Q: What does PBE+U give for SnPbMnO5 (#12)?
A: The calculated Eg sampled on the k-grid (possibly larger than the full-zone gap, set to 0 when less than 0.1 eV) is 0.79 eV.

Task: estimate the PBE+D3(BJ) result for NiClI (#160).
Answer: formation energy per atom -0.52 eV/atom

Q: What does PET-OMAD-S (machine-learned potential) give for AlScYN3 (#12)?
A: The isotropic shear modulus μ (Hill approximation) is 129.2 GPa, the polycrystalline Young's modulus (Hill) is 310.5 GPa, the Poisson's ratio (Voigt–Reuss–Hill average) is 0.202, the aggregate compressional wave velocity VP is 8.432 km/s, the S-wave velocity of the polycrystalline material is 5.155 km/s and the Debye temperature from elastic wave velocities is 749.7 K.

Task: estimate the DFT-PBE result for ZnSiO3 (Imm2) (-3% uniaxial strain along [010], other dimensions held).
Answer: mean NN distance 1.831 Å, shortest Zn nearest-neighbour distance 1.981 Å and maximum first-shell Zn–neighbour separation r_max 2.040 Å

Task: estimate the DFT (LDA) result for wurtzite CdSe (P63mc) (+1.5% uniaxial strain along [11-20]).
Answer: calculated lowest direct bandgap 0.439 eV
Measurements on unstrained CdSe (P63mc) find a band gap of 1.7 eV (bulk).

Q: What does DFT-PBE give for CoFeTaSc (#99)?
A: The mean density of states in a window of roughly ±0.2 eV centred on EF is 0.603 states/eV per atom, the ⟨vF⟩ is 2.938 10⁵ m/s, the spin polarisation in the vicinity of the Fermi level is 59.20 % and the largest local magnetic moment (spin contribution) is 0.811 μ_B.

Task: estimate the PBE+U result for VCdCuF6 (#163).
Answer: V/N 13.9 Å^3/atom

Q: What does rev-vdW-DF2 give for germanium carbide (#194)?
A: The V/N is 16.1 Å^3/atom.

Task: estimate the DFT-PBEsol result for LiPt2Sn (Fm-3m).
Answer: formation energy per atom -0.58 eV/atom

Task: estimate the DFT-PBEsol result for Ag6TeSe5 (P3m1) (-1.5% uniaxial strain along [0001]).
Answer: mean density of states in a window of roughly ±0.4 eV centred on EF 0.340 states/eV per atom, E_strained − E_unstrained 1.223 meV atom⁻¹ and uniaxial tensile stress (negative in compression) -1.021 GPa

Q: What does LAK give for TiZrAs2 (#187) (9% unlike-species pairs, P-6m2 ordering) (remark: doubtful: it includes the strain energy of another functional's geometry)?
A: The formation energy per atom is -1.00 eV/atom.

Task: estimate the DFT (r2SCAN) result for antimony(III) oxide (#132).
Answer: formation energy per atom -1.09 eV/atom
When Sb4O6 (senarmontite, Fd-3m) is measured, the formation enthalpy is -344.3 kcal/mol (298 K).

Task: estimate the DFT-PBEsol result for TiHfSrBaO6 (#25).
Answer: formation energy per atom -3.31 eV/atom

Q: What does DFT-PBEsol give for HfCuBaO4 (#107) (P = 8 GPa)?
A: The V/N is 12.5 Å^3/atom.

Task: estimate the GFN1-xTB (tight binding) result for Si2CGe (#122) ((001)-plane biaxial strain: -1%).
Answer: conduction-band effective mass 0.33 m_e

Q: What does DFT-PBE give for zinc telluride (#186) (-0.75% [11-20] uniaxial strain)?
A: The conduction-band effective mass is 0.09 m_e.
In experiments on unstrained ZnTe (F-43m), the electron mass is 0.13 m_e.